Computed values

When the (11-20) facet of Ga2AsBi (R3m) (film thickness 10.5 Å) is calculated with revPBE, the E_vac − E_CBM is 3.65 eV.
When the (001) facet of clinopyroxene MgGeO3 (film thickness 10.3 Å) is calculated with GGA-PBE, the E_vac − E_CBM is 4.54 eV.
Experimentally, GeS (Pnma) has an electron affinity of 4.11 eV (photoemission ionisation energy minus band gap). When a two-dimensional (2D) nanosheet of orthorhombic GeS (Pnma) (thickness 1 layer) is calculated with HSE06@PBE, the E_vac − E_CBM is 3.03 eV.
In the lab, AlN (P63mc) shows an electron affinity of 1.9 eV. We ran r²SCAN on the (001) facet of B1 AlN (film thickness 8.1 Å) and found that its E_vac − E_CBM is 1.12 eV.
We ran r²SCAN+rVV10 on a two-dimensional (2D) nanosheet of BiSb3Te6 (Pm) (2-layer slab) and found that its E_vac − E_CBM is 4.26 eV.
We ran r²SCAN on a sheet of AlCl3 and found that its E_vac − E_CBM is 2.00 eV.
We ran PBEsol+D3(BJ) on the (10-10) surface of 4H-SiC (P63mc) (8.0 Å film, hydrogen-capped) and found that its E_vac − E_CBM is 2.18 eV.
When a two-dimensional (2D) nanosheet of YBi2SbS6 (Cm) (2-layer slab) is calculated with PBE+rVV10L (remark: doubtful), the E_vac − E_CBM is 4.85 eV.
When the (110) facet of zinc-blende HgSe (F-43m) (film thickness 6.5 Å) is calculated with HSE06, the E_vac − E_CBM is 4.37 eV.
When the (11-20) facet of Y2Ni2SiTe (R3m) (film thickness 8.6 Å) is calculated with LDA, the E_vac − E_CBM is 3.32 eV.
When the (100) facet of BaBiO2Cl (Cmcm) (film thickness 11.6 Å) is calculated with r²SCAN+D3(BJ), the E_vac − E_CBM is 3.93 eV.
We ran HSEsol on the (0001) surface of hexagonal Na3Bi (P63/mmc) (14.4 Å film) and found that its E_vac − E_CBM is 2.71 eV.
We ran LDA on the (11-20) facet of magnesium zinc oxide (MgZnO2) (P-6m2) (film thickness 5.2 Å) and found that its E_vac − E_CBM is 3.92 eV.
When a sheet of P2Se3 (P21/c) (3 layers) is calculated with LDA, the E_vac − E_CBM is 3.68 eV.
When the (010) facet of magnesium zinc oxide (MgZn2O3) (Imm2) (film thickness 4.8 Å) is calculated with HSE06@PBE, the E_vac − E_CBM is 3.71 eV.
We ran GGA-PBEsol on the (11-20) facet of indium gallium phosphide (InGaP2) (P3m1) (film thickness 8.1 Å) and found that its E_vac − E_CBM is 3.84 eV.